Crystal  Space group  System  Theory  Remark  Volume [Å3/atom]  experimental value
SrHfO3  P63/mmc  -  DFT (PBEsol)  -  14.3  -
Nb2RhCu3Al2  P3m1  -  PET-OMat-S (machine-learned potential)  -  14.9  -
Pt2PdCo3  P3m1  -  r2SCAN meta-GGA  -  13.3  -
PbH4  C2/c  external pressure of 2 GPa  rev-vdW-DF2  -  12.6  -
wadsleyite (magnesium orthosilicate)  Imma  -  PET-OMAD-S (machine-learned potential)  -  9.7  volume = 9.61 Å³/atom (diffraction)
FePt4Zn  P4/mmm  -4.5% (001) biaxial strain  r2SCAN meta-GGA  -  13.9  -
Cd4STe3  P3m1  -  r2SCAN meta-GGA  -  32.8  -
NbGa12  Im-3  -  BEEF-vdW  -  18.5  -
C14H10Cl4FeO2S7  P-1  at 4 GPa  vdW-DF-cx  -  11.7  C14H10Cl4FeO2S7 (P-1) at ambient pressure: volume = 14.71 Å³/atom (296 K, diffraction)
FePd8  I4/mmm  -  DFT (PBEsol)  -  14.3  -
In3Sb2As  I4/mmm  +0.8% [110] uniaxial strain  DFT (PBEsol)  -  25.8  -
In4AlP3SbAs  Cm  P1 site ordering, fraction of unlike pairs = 67%  r2SCAN meta-GGA  -  26.8  -
Ti4RuFe3  I4/mmm  -0.75% (001) biaxial strain  DFT (PBEsol)  -  12.7  -
Pt3In2  P6_3/mmc  -  SevenNet-l3i5 (machine-learned potential)  -  19.4  -
LiTiPtGa  F-43m  -  r2SCAN meta-GGA  -  14.2  -
YLu3Cu4C4  Cmmm  -  r²SCAN+D3(BJ)  -  14.8  -
Ta5Ga6  Cmmm  -  PET-MAD-S 1.6 (machine-learned potential)  -  16.1  -
P  Pa-3  -  HSE06+D3(BJ)  -  31.5  P (Cmce): volume = 19.03 Å³/atom (293 K, diffraction)
La3Cu3Sb4  I-43d  +0.75% (110) biaxial strain  DFT (PBEsol)  -  23.4  -
C16H14IN3S2  P1  at 6 GPa  r²SCAN+D3(BJ)  -  8.8  -
Ba2YInAg2S2Se4  C2/m  -  DFT (PBEsol)  -  24.6  -
LiRhSe2  P-3m1  external pressure of 4 GPa  HSE06 hybrid DFT  -  16.8  -
PbB2ZrO6  R-3  at 4 GPa  DFT-LDA  -  11.6  -
AuSn4InSb4  P2  external pressure of 3 GPa  r2SCAN meta-GGA  doubtful: this method may have relaxed the cell to another structure than the given one  26.4  -
red lead (Pb3O4)  P2_1/c  -  DFT-LDA  -  17.4  Pb3O4 (Pbam): volume = 18.21 Å³/atom (240 K, diffraction)
bismuth tungstate (Bi2WO6)  C2/m  -3% [010] uniaxial strain  r2SCAN meta-GGA  -  13.8  unstrained Bi2WO6 (C2/m): volume = 14.40 Å³/atom (diffraction)
Hf2ZrVMn2Si4  Cm  -  r2SCAN meta-GGA  -  15.2  -
MoRu4Co3  Cmm2  external pressure of 3 GPa  r2SCAN meta-GGA  -  12.6  -
Ir3AgCu4  Pmm2  -  SG4  -  13.2  -
YNiIn  P-62m  -  PET-OMat-S (machine-learned potential)  -  20.3  -
Nb4WSe10  R3m  +1.5% (0001) biaxial strain  rVV10  -  22.9  -
Mg4HgS4Te  Cm  -  r2SCAN meta-GGA  -  24.9  -